| crystal | space group | case | theory | remark | result | experiment |
|---|---|---|---|---|---|---|
| Sc$_{6}$Sn$_{2}$O | P$\bar{3}$m1, #164 | - | r2SCAN | - | volume 20 Å³ per atom | - |
| Pt4NiGa | Cmmm | spins alternating (010) planes | r2SCAN | - | net magnetic moment 0.0 μB per atom | - |
| Pb$_{3}$Zn$_{3}$Se$_{5}$Te | P3m1, #156 | - | SevenNet-l3i5 (machine-learned potential) | - | formation energy -0.5 eV per atom | - |
| SrCaIrGaO$_{6}$ | Cm, #8 | - | SevenNet-l3i5 (machine-learned potential) | - | volume 12 Å³ per atom | - |
| beta-HgS | - | - | MS2 | - | volume 26 Å³ per atom | volume 25.05 Å³/atom (diffraction) |
| U$_{2}$Fe$_{3}$Al | P6$_{3}$/mmc, #194 | - | PBEsol | doubtful; without LO-TO splitting | highest zone-center phonon frequency 420 cm⁻¹ | - |
| Mg$_{3}$HgZnS$_{5}$ | R3m, #160 | (11$\bar{2}$0) biaxial strain, ε = +0.5% | SevenNet-l3i5 (machine-learned potential) | - | energy relative to the unstrained cell 0.320 meV/atom; mean in-plane stress, positive in tension 0.441 GPa | - |
| CaI$_{2}$ | Pnma, #62 | - | r2SCAN | - | calculated smallest direct gap 4.123 eV | - |